compound & symmetry & case & method & result & experiment \\
\hline
r-BN & R3m & at 1.5 GPa & DFT-HSE06 & calculated smallest direct gap 6.137 eV & BN (hexagonal (layered), P63/mmc): smallest direct gap 6.42 eV (film, 300 K, photocurrent excitation spectroscopy) \\
BeMg2Zn2Te5 & R3m & - & optB88-vdW & calculated smallest direct gap 1.628 eV & - \\
ordered Ga$_{0.25}$Al$_{0.75}$P$_{0.25}$As$_{0.75}$ & Amm2 & (001) in-plane biaxial strain of -3% & DFT (LDA) & calculated smallest direct gap 1.175 eV & - \\
CsNbO3 & R3m & - & DFT-HSE06 & calculated smallest direct gap 5.049 eV & - \\
BAl$_{6}$P$_{6}$As & R3m & - & HLE16 & calculated smallest direct gap 0.906 eV & - \\
8H-ZnS & P63mc & -3.6% biaxial strain in the (10-10) plane, other dimensions held & HISS & calculated smallest direct gap 4.249 eV; E$_{strained}$ − E$_{unstrained}$ 32.61 meV/atom; mean in-plane stress (negative in compression) -7.965 GPa & unstrained ZnS (8H, P63mc): band gap 3.83 eV \\
CsRbHCl & R3m & +1.6% biaxial strain in the (0001) plane, other dimensions held & GW (G0W0 from PBE) & calculated smallest direct gap 5.696 eV & - \\
Be$_{4}$HgS$_{5}$ & R3m & - & DFT-HSE06 & calculated smallest direct gap 2.064 eV & - \\
LiCuAl$_{2}$S$_{4}$ & I$\bar{4}$ & with the lattice vectors of LiCuAl$_{2}$Se$_{4}$ & optB88-vdW & calculated smallest direct gap 1.385 eV & - \\
ordered Sc$_{0.25}$In$_{0.25}$Al$_{0.5}$N & P$\bar{4}$m2 & at 2.5 GPa & DFT-r2SCAN & calculated smallest direct gap 2.573 eV & - \\
LiInO$_{2}$ & R$\bar{3}$m & - & DFT-HSE06 & calculated smallest direct gap 4.092 eV & - \\
HgTl$_{2}$PbCl$_{4}$ & C2/m & - & QSGW & calculated smallest direct gap 4.375 eV & - \\
Ca3Zn3S5Se & P3m1 & - & B1WC & calculated smallest direct gap 2.634 eV & - \\
ZnInAsTe & R3m & with the lattice vectors of ZnInAsSe & DFT-HSE06 & calculated smallest direct gap 1.348 eV & - \\
ZrTi$_{2}$SnS$_{8}$ & P2/m & (001) in-plane biaxial strain of -0.75% & HSE12s & calculated smallest direct gap 1.278 eV & - \\
B$_{2}$NP & P$\bar{4}$m2 & (110) in-plane biaxial strain of -1.2% & GFN1-xTB (tight binding) & calculated smallest direct gap 3.243 eV & - \\
ordered In$_{0.25}$Al$_{0.75}$N & P3m1 & uniaxial strain ε = +2% along [0001] & DFT-HSE06 & calculated smallest direct gap 2.366 eV & - \\
Pb$_{3}$SnS$_{4}$ & Amm2 & (001) in-plane biaxial strain of +1.6% & DFT-HSE06 & calculated smallest direct gap 1.523 eV & - \\
Hf$_{3}$N$_{4}$ & C2/m & (001) in-plane biaxial strain of -1.5% & DFT-HSE06 & calculated smallest direct gap 1.869 eV & unstrained Hf3N4 (I-43d): band gap 1.8 eV (at an unstated temperature, by x-ray absorption and emission) \\
AcF$_{2}$I & P$\bar{3}$m1 & uniaxial strain ε = -1.6% along [1$\bar{1}$00] & HISS & calculated smallest direct gap 5.748 eV & - \\
ordered In$_{0.75}$Al$_{0.25}$As$_{0.75}$Sb$_{0.25}$ & R3m & - & HISS & calculated smallest direct gap 0.408 eV; reciprocal of the direction-averaged inverse hole effective mass 0.143 m_e & - \\
GaAl$_{5}$PAs$_{5}$ & P3m1 & - & DD-r2SCANH & calculated smallest direct gap 2.376 eV & - \\
ordered Ge$_{0.3}$Si$_{0.7}$ & R3m & (0001) in-plane biaxial strain of -0.75% & DFT (LDA) & calculated smallest direct gap 1.184 eV & - \\
KAlSeTe & I2$_{1}$2$_{1}$2$_{1}$ & - & PBEsol+D3 & calculated smallest direct gap 2.327 eV & - \\